First-principles data

According to DFT (r2SCAN), Ni₅Zn₄Ga (P4/m) (uniaxial [001] strain of -3.6%) has a density of states N(E) averaged over approximately EF ± 0.2 eV of 0.409 states/eV per atom, a total energy per atom referenced to zero strain of 5.971 meV/atom and a longitudinal stress in uniaxial tension (+) or compression (−) of -5.272 GPa.
According to DFT (PBEsol), GaAl₃As₄ (Amm2) (uniaxial [100] strain of +1.5%) has a total energy per atom referenced to zero strain of 1.650 meV/atom and a longitudinal stress in uniaxial tension (+) or compression (−) of 1.547 GPa.
According to DFT (PBE), Li₄CaZnSn₂ (R3̄m) has a V/N of 19.9 Å^3/atom.
Experiment gives MnGa4 (Im-3m) an ordered moment of 0.8 μB (cubic PtHg4 type, for Mn, 1.5 K, neutron powder diffraction). At the DFT (r2SCAN) level, MnGa₄ (Im3̄m) shows a highest spin moment of any atom of 1.901 μB.
At the SCAN level, cubic double perovskite Ba₂CaMoO₆ (biaxial ε∥ = -1.5%, (001) plane) (remark: doubtful) shows a hole effective mass (harmonic mean over directions) of 1.808 m_e.
At the rev-vdW-DF2 level, NiSnCl₆ (R3) shows a V/N of 23.7 Å^3/atom.
At the PET-OMAD-S (machine-learned potential) level, GaInAsSb (R3m) (remark: without LO-TO splitting) shows a maximum zone-center phonon frequency (no LO-TO splitting) of 234 cm-1.
At the GW (G0W0 from PBE) level, AlB₃N₄ (P6̄m2) shows a calculated band-gap energy of 4.20 eV.
At the DFT (PBE) level, a two-dimensional (2D) nanosheet of Si shows an electron work function of 4.59 eV.
At the hybrid DFT (HSE06) level, a two-dimensional (2D) nanosheet of Cu₂WS₄ (biaxially strained in plane by +4%) shows a calculated Eg^dir of 2.611 eV.
At the DFT (LDA) level, TaW₂Mo₂C₅ (P6̄m2) (P6̄m2 configuration, 13% heteroatomic pairs) (remark: doubtful: it includes the strain energy of another functional's geometry) shows a heat of formation of -0.29 eV atom⁻¹.
At the DFT (PBE) level, Al3B4N6P (Imm2) (+2% biaxial strain in the (100) plane) shows a lattice constant a of 2.740 Å, a lattice constant b of 2.930 Å, a lattice parameter c of 30.94 Å, a volumetric mass density of 3.198 g cm⁻³, a mean distance to the closest neighbouring atom of 1.718 Å and a minimum first-shell distance around B of 1.622 Å.
At the GLLB-SC level, ZrTiO₄ (P4̄2₁m) shows a hole effective mass (harmonic mean over directions) of 2.578 m_e.
According to DFT (PBEsol), GeZr₂NbO₈ (P4̄m2) (remark: doubtful) has a density of states N(E) averaged over approximately EF ± 0.4 eV of 0.211 states/eV per atom.
According to PET-OMat-S (machine-learned potential), shandite-type Ni3Sn2S2 (R-3m) (+0.5% biaxial strain in the (10-10) plane) has a total energy per atom referenced to zero strain of 0.337 meV/atom and an average in-plane normal stress (+ tensile, − compressive) of 0.631 GPa.
At the WC level, CrPt2B3 (Amm2) (on the lattice of CrNi2B3) shows a calculated band-gap energy of 0.00 eV.
According to rev-vdW-DF2, Ge₂YGaTe₅ (R3m) (in the unit cell of Ge₂BiGaTe₅) has a mean distance to the closest neighbouring atom of 2.891 Å and an average of the 6 shortest interatomic distances from the Y site of 3.057 Å.
According to DFT (PBEsol), Ba2CuTeSe6 (I4/m) has a bulk modulus B0 of 45 GPa.
According to DFT (PBEsol), La₂Al₃Sn (Pmm2) has a volumetric mass density of 5.241 g cm⁻³, a mean distance to the closest neighbouring atom of 2.818 Å, a lattice constant a of 4.329 Å, a lattice constant b of 4.491 Å, a lattice parameter c of 7.782 Å and an average of the 3 shortest interatomic distances from the Sn site of 2.652 Å.
According to SevenNet-0 (machine-learned potential), Pb₂SnNb₃O₉ (P3̄m1) has a lowest q = 0 optical phonon frequency ν_opt (minus sign if imaginary) of -95.72 cm-1.
According to PBE+U, FeNiO₂F₂ (Pc) has a highest spin moment of any atom of 4.120 μB.
At the DFT (PBEsol) level, Zr3Mo3GaSn (R3) (+1.5% uniaxial strain along [1-100]) shows a V/N of 18.0 Å^3/atom.
According to DFT (r2SCAN), HfZrSSe₃ (P3m1) (biaxial ε∥ = +1.5%, (0001) plane) has a calculated Eg^dir of 1.190 eV.
According to DFT (PBE), NbTa (Cmmm) (on the lattice of NbW) has a bulk modulus B0 of 237 GPa.